RPBE run on tetragonal rubidium yttrium chromium oxide (RbYCr2O6) (P4/mmm), -2.4% [100] uniaxial strain finished: DOS at E_F = 0.399 states/eV per atom, degree of spin polarisation around E_F = 100 %, largest atomic spin magnetic moment = 1.902 μB
PBE run on monoclinic indium gallium aluminum nitride (In4Ga3AlN8) (Pm), biaxial ε_∥ = -1%, (001) plane finished: V/N = 13.5 Å³ per atom
HSE06 run on hexagonal TiSiC2 (P6_3mc) finished: calculated minimum direct band gap = 2.025 eV
TPSS run on Pb2SSe (P4/mmm), +2% uniaxial strain along [001] finished: softest optical mode frequency at q = 0 (negative if unstable) = -48.41 cm⁻¹
r2SCAN run on orthorhombic niobium tungsten titanium oxide (NbWTi2O8) (Immm) finished: DOS within ~0.4 eV of E_F = 0.475 states/eV per atom
HSE06@PBE run on hexagonal Zr3Si3N8 (P-6), +1.6% biaxial strain parallel to (0001), zero out-of-plane strain finished: calculated minimum direct band gap = 3.338 eV
PBEsol run on GaP (R-3m), +1% biaxial strain in the (11-20) plane finished: length of lattice vector c = 19.26 angstrom, ρ = 4.079 g/cm^3, mean nearest-neighbour distance = 2.296 angstrom, d_min(Ga–first shell) = 2.377 angstrom, first-shell Ga bond distance (max.) = 2.473 angstrom, relative change in the (11-20) interplanar spacing = -0.470 %; vs expt.: unstrained GaP (zinc blende, F-43m): density 4.138 g/cm³
PBE run on wurtzite cadmium sulphide, +3% biaxial strain parallel to (0001), zero out-of-plane strain finished: mean nearest-neighbour distance = 2.610 angstrom, d_min(Cd–first shell) = 2.610 angstrom, first-shell Cd bond distance (max.) = 2.623 angstrom
PBEsol run on cubic Sn3N4 (tin nitride) (I-43d) finished: calculated minimum direct band gap = 0.297 eV; vs expt.: Sn3N4 (γ, spinel, Fd-3m): band gap 1.6 eV (direct, approximate)
PET-MAD-S 1.6 (machine-learned potential) run on trigonal gallium aluminum nitride (GaAlN2) (P3m1), biaxial ε_∥ = -1.5%, (0001) plane finished: strain energy E_s = 6.942 meV per atom, average of the two in-plane principal stresses (tension taken as positive) = -7.020 GPa
PBE run on ScTaFe3Pt3 (P-4m2), -1% biaxial strain in the (001) plane finished: V/N = 14.6 Å³ per atom
PBEsol run on cubic intermetallic NiCu2 (Fm-3m) finished: ρ = 7.817 g/cm^3, mean nearest-neighbour distance = 2.340 angstrom, a-axis length = 5.405 angstrom, average of the 4 shortest interatomic distances from the Cu site = 2.340 angstrom
PET-MAD-S 1.6 (machine-learned potential) run on monoclinic gallium aluminum oxide (GaAlO3) (P2_1), -0.75% [100] uniaxial strain finished: V/N = 13.7 Å³ per atom
PET-MAD-S 1.6 (machine-learned potential) run on SnSiGe2 (I-42d), -2% biaxial strain in the (001) plane finished: V/N = 24.2 Å³ per atom
LAK run on CoNiGeSi (Pm) (remark: doubtful: it includes the strain energy of another functional's geometry) finished: E_f = -0.09 eV per atom
B3LYP run on Cd3ZnTe2Se2 (Cmm2) finished: calculated band gap E_g = 1.90 eV
rev-vdW-DF2 run on orthorhombic Al3B5N8 (Pmm2), at a pressure of 3 GPa finished: a-axis length = 2.698 angstrom, unit-cell parameter b = 5.912 angstrom, length of lattice vector c = 9.686 angstrom, ρ = 2.655 g/cm^3, mean nearest-neighbour distance = 1.523 angstrom, d_min(N–first shell) = 1.382 angstrom
PET-OMat-S (machine-learned potential) run on BaPd2PAs (P4mm) finished: V/N = 22.0 Å³ per atom
GFN1-xTB (tight binding) run on trigonal gallium aluminum phosphide (Ga2AlP3) (P3m1), +2% biaxial strain parallel to (0001), zero out-of-plane strain finished: softest optical mode frequency at q = 0 (negative if unstable) = 67.20 cm⁻¹
LDA run on zinc-blende ZnS (F-43m) finished: calculated minimum direct band gap = 2.147 eV; vs expt.: band gap 3.68 eV (cubic, 298 K)
LDA run on WMoSTe3 (P3m1) finished: calculated minimum direct band gap = 0.402 eV
r2SCAN run on orthorhombic lead hafnium tin oxide (Pb3HfSn2O9) (Cmmm) (remark: doubtful) finished: average electron effective mass = 0.32 m0
TPSS run on TaNbRu6 (P4/mmm), +2.4% shear strain between [001] and [110] finished: DOS within ~0.2 eV of E_F = 1.148 states/eV per atom
r2SCAN run on rutile tungsten dioxide (P4_2/mnm) (remark: doubtful) finished: DOS within ~0.4 eV of E_F = 0.259 states/eV per atom
PBE run on monoclinic hafnium titanium nitride (HfTi3N4) (C2/m) finished: V/N = 10.2 Å³ per atom
r2SCAN run on monoclinic tantalum tungsten carbide (Ta3WC4) (P2/m) finished: DOS within ~0.4 eV of E_F = 0.314 states/eV per atom
PBEsol run on rhombohedral HfSi3O8 (R3m) finished: V/N = 20.1 Å³ per atom
HSE06@PBE run on theta-Al2O3 (C2/m) finished: calculated minimum direct band gap = 6.676 eV; vs expt.: Al2O3 (α (sapphire), R-3c): band gap 8.8 eV
PBEsol run on cubic perovskite BTO, P = 4 GPa, Imma starting structure finished: V/N = 12.3 Å³ per atom; vs expt.: BaTiO3 (Pm-3m) at ambient pressure: volume 12.86 Å³/atom (diffraction)
PBEsol run on hexagonal hafnium chromium nitride (HfCrN2) (P-6m2) finished: net magnetic moment μ = 0.44 μ_B/atom
PBE run on tungsten molybdenum sulfide (WMoS4), nanosheet finished: electron affinity = 4.10 eV
PBEsol run on orthorhombic titanium niobium silicide (TiNbSi4) (F222), -0.75% [001] uniaxial strain (remark: doubtful) finished: strain energy E_s = 1.106 meV per atom